Calculated properties

Within DFT-PBE, InY4N5 (space group Immm, no. 71) is found to have a theoretical smallest direct gap of 0.864 eV. The (110) surface of cubic BAs (space group F-43m) (6.7 Å film) was studied in HSE06@PBE, where its theoretical smallest direct gap equals 2.422 eV. In experiments on bulk BAs (F-43m), the smallest direct gap is 4.12 eV (298 K, ellipsometry). Within DFT-r2SCAN, the (11-20) surface of Cd2HgSeTe2 (space group P3m1) (4.5 Å film) is found to have a theoretical smallest direct gap of 2.050 eV. The (11-20) facet of AlBN2 (space group P3m1, no. 156) (d_slab = 8.6 Å) was studied in HSE06@PBE, where its theoretical smallest direct gap equals 3.895 eV. The (10-10) facet of AlN (d_slab = 16.3 Å) was studied in HSE06@PBE, where its theoretical smallest direct gap equals 4.152 eV. In experiments on bulk AlN (P63mc), the band gap is 6.02 eV (298 K, direct). CaC2 (space group I4/mmm, no. 139) was studied in DFT-HSE06, where its theoretical smallest direct gap equals 3.769 eV. Within DFT-HSE06, a film with its surfaces parallel to the (001) planes of KCl (t ≈ 12 Å, outermost K atoms replaced with Na) is found to have a theoretical smallest direct gap of 5.973 eV. The (11-20) surface of anti-CdCl2-type Cs2O (space group R-3m) (4.1 Å film) was studied in HSEsol, where its theoretical smallest direct gap equals 1.669 eV. Experimentally, bulk Cs2O (R-3m) has a smallest direct gap of 2.2 eV (powder, 4.2 K, optical absorption). Within DFT-PBEsol, the (010) facet of VTaO5 (space group P2_1/m, no. 11) (d_slab = 7.4 Å) is found to have a theoretical smallest direct gap of 1.806 eV. Within PBE+D3(BJ), a 2D slab of β-TeO2 (space group Pbca, no. 61) (2 monolayers) is found to have a theoretical smallest direct gap of 2.326 eV. In experiments on TeO2 (Pbca), the band gap is 3.66 eV (nanostructure, 2 layers, scanning tunnelling spectroscopy). Within DFT-PBEsol, AlGaInN3 (space group P2_1, no. 4) is found to have a theoretical smallest direct gap of 1.683 eV. Within r2SCAN+D3(BJ), SnHf2S6 (space group C2/m, no. 12) is found to have a theoretical smallest direct gap of 1.732 eV.